Computed values

HfSiO4 (hafnium(IV) silicate) in P2, monoclinic | SevenNet-0 (machine-learned potential) | volume per atom: 17.1 Å³/atom; vs experiment: HfSiO4 (I41/amd): volume = 10.73 Å³/atom (diffraction)
hcp elemental tantalum in P6_3/mmc, hexagonal | optB88-vdW | volume per atom: 18.7 Å³/atom; vs experiment: Ta (P-421m): volume = 18.41 Å³/atom (diffraction)